Computed values

At the PBEsol level, Zr2GeSiTe2 [P-4m2] shows a calculated band gap of 0.0 eV.

At the r2SCAN level, Ca8As2S5 [P21/c] shows a density ρ of 2.80 g/cc, a decomposition energy (negative if stable) of 29 meV/atom and an E_coh per atom of 4.55 eV atom⁻¹.

At the r2SCAN level, ordered Ge0.25Si0.75O2 [P-4] shows a V/N of 19 A^3/atom.

According to r2SCAN, the (011) surface of Ga4As2O9 [Cccm] has a surface formation energy of 0.9 J/m^2.

According to r2SCAN, LiTa2N3 [C2/m] has a magnetization M of 0.0 μ_B/atom.

At the r2SCAN+rVV10 level, Sn2In2CdSe2S6 [Imm2] shows an elastic shear modulus of 24 GPa and a modulus of elasticity of 64 GPa.

At the r2SCAN level, Ti3AlRbO8 [Cm] shows an ion-clamped dielectric constant (r²SCAN) of 4.77.

At the HSE06 level, Sr26SiO27 [R3m] shows a calculated band gap of 2.2 eV.

At the HSE06 level, W2Tl3O8 [R-3m] shows a calculated band gap of 1.0 eV.

At the r2SCAN level, Cu4NiGe [P2_1/m] (slab: large) (remark: −1.30 eV and −1.24 eV on other faces) shows an energy of chlorine adsorption with the regularized-restored SCAN (r²SCAN) functional of -0.87 eV.

According to r2SCAN, Os2Sc3SrGe [P4/nmm] has a magnetization M of 0.0 μ_B/atom.

According to r2SCAN+rVV10, GaInCuAgS4 [I-4] has a V/N of 21 A^3/atom.

At the r2SCAN+rVV10 level, HfMgK2S4 [I-42m] shows a magnetization M of 0.0 μ_B/atom.

At the r2SCAN level, SnMgCu2Te4 [I-4] shows a density ρ of 5.41 g/cc, a decomposition energy (negative if stable) of 26 meV/atom and an E_coh per atom of 3.11 eV atom⁻¹.

According to r2SCAN+U, Y2FeSbO7 [Imma] has a V/N of 12 A^3/atom.

According to r2SCAN, PrCuAl3 [I4mm] has a density ρ of 4.96 g/cc, a decomposition energy (negative if stable) of -28 meV/atom and a DOS at EF of 0.25 per eV per atom.

According to r2SCAN, the (0001) surface of Nb2Ag2Hg7Pb5S4 [P-3m1] (another cut) has a surface formation energy of 0.4 J/m^2.

According to r2SCAN+rVV10, CaGeAs [P2_1/c] has a heat of formation of -0.8 eV atom⁻¹.

According to r2SCAN, the (211) surface of cubic perovskite TaSrO3 has a surface formation energy of 1.2 J/m^2.

At the r2SCAN level, Sr4Zr2TiO8Se2 [Pc] shows a bulk modulus of 87 GPa.

According to r2SCAN, the (10-1) surface of Ta12CrO33 [C2] (no spin) has an IP of 5.6 eV.

At the r2SCAN+rVV10 level, Ca2NiCl2 [P-3m1] shows a V/N of 25 A^3/atom.

According to r2SCAN+rVV10, PbSiF6 [R-3m] has a bulk modulus of 81 GPa.

In experiments on CaSnO3 (Pnma), the ionisation energy is 8.305 eV (film, 12 nm, in situ UPS). According to band alignment in G0W0 (on r2SCAN's bands), the (010) surface of CaSnO3 [Pnma] (remark: from the mean of two faces 1.5 eV apart; about 1.4 eV more on a face of like energy) has an ionization energy (G0W0) of 7.33 eV and a G0W0 electron affinity of the most stable surface of 2.46 eV.

At the r2SCAN level, the (010) surface of Ta2CaSr3O9 [P2_1/c] shows a surface formation energy of 1.3 J/m^2.

According to r2SCAN+rVV10, GaHg2Ca4KC16 [P-3m1] has a bulk modulus of 88 GPa.

According to r2SCAN, from the Fermi surface, Ni4MnZr [F-43m] has a directionally averaged Drude plasma energy of 3.25 eV.

At the r2SCAN+rVV10 level, Cr3Ga4Zn2Te12 [C2/m] shows a V/N of 29 A^3/atom.

At the r2SCAN level, the (121) surface of Sr2GaTaO6 [I4/m] shows a surface formation energy of 1.4 J/m^2.

At the LDA level, TiNbB4 [Pmmm] shows a density ρ of 5.95 g/cc, a decomposition energy (negative if stable) of -3 meV/atom and a DOS at EF of 0.24 per eV per atom.

At the r2SCAN level, Ru2YGe2 [I4/mmm] shows a bulk modulus of 147 GPa.

At the PBEsol level, Al5Zr2Ge [Cmmm] shows a magnetization M of 0.0 μ_B/atom.